DFT results

At the sX-LDA level, β-Ga2Se3 [Cc] shows a calculated band gap of 1.77 eV. Experimentally, Ga2Se3 (Cc) has a band gap of 2.28 eV (optical absorption edge). According to HSE12, GaAl3N2P2 [P3m1] (+0.75% biaxial strain in the (11-20) plane) has a calculated band gap of 0.24 eV. At the LDA (VWN) level, HfSeTe [P3m1] shows a calculated band gap of 0.00 eV. According to LDA, Pb3CdSe4 [P4/mmm] has a calculated band gap of 0.00 eV. According to PBEsol, HfRu4Zn2Ge [P4/mmm] has a density of states within about 0.2 eV of the Fermi level of 0.979 states/eV per atom, a shear modulus (Hill average) of 97.32 GPa, a Young's modulus (Hill average) of 254.4 GPa, an elastic constant C11 of 360.8 GPa, an elastic constant C12 of 120.2 GPa and an elastic constant C13 of 175.0 GPa. At the HSE06+BSE level, Xe [Im-3m] shows a binding energy of the lowest direct exciton of 1.555 eV, an energy of the lowest bright exciton of 5.824 eV and a refractive index at 589 nm with excitons of 1.590. Experiment gives Xe (fcc, Fm-3m) an exciton binding energy of 1.02 eV (Wannier series Rydberg, fitted for n >= 2). Experiment gives Xe (solid, Fm-3m) a refractive index of 1.485 (at 589 nm, 80 K). According to HSE06, Ga3Al5N7Sb [P3m1] has a calculated band gap of 0.00 eV. At the HSE06 level, LiBa2Fe2N3 [C2/c] shows a calculated band gap of 1.81 eV. According to r2SCAN-L, Mg4Pt3Cd [P4/mmm] has a density of states within about 0.2 eV of the Fermi level of 0.320 states/eV per atom. At the BLYP level, IrPt4Al5 [P4/mmm] shows a density of states within about 0.2 eV of the Fermi level of 0.349 states/eV per atom. At the HSE06@PBE level, AgGaTe2 [I-42d] shows a calculated smallest direct gap of 1.079 eV. Experimentally, AgGaTe2 (I-42d) has a band gap of 1.32 eV. At the r²SCAN level, PbNiBiF [P4/nmm] (+0.75% uniaxial strain along [001]) shows a reflectance at 589 nm of 47.96 %, a refractive index at 589 nm of 3.099, an extinction coefficient at 589 nm of 2.650, a refractive index at 193 nm of 1.000 and an extinction coefficient at 193 nm of 1.774. According to PET-MAD-S 1.6 (machine-learned potential), TiPt2Al [P4/mmm] (-3% biaxial strain in the (001) plane) has a lowest optical phonon at the zone centre (negative if imaginary) of 74.99 cm⁻¹. At the PET-OMAD-S (machine-learned potential) level, SnGeSi4 [P3m1] shows a volume of 22.6 Å³ per atom. According to HSE06, ScTi2VO6 [R3] (R3 order with 88% unlike pairs) (remark: doubtful: the run may have ended in a false, metastable or unconverged electronic or spin state) has a largest spin moment on one atom of 2.493 μB. According to PBEsol, CoAuAgSn2 [P3m1] (no spin) has a density of states within about 0.4 eV of the Fermi level of 0.459 states/eV per atom and an energy relative to the ferromagnetic start of 0.11 meV per Co atom.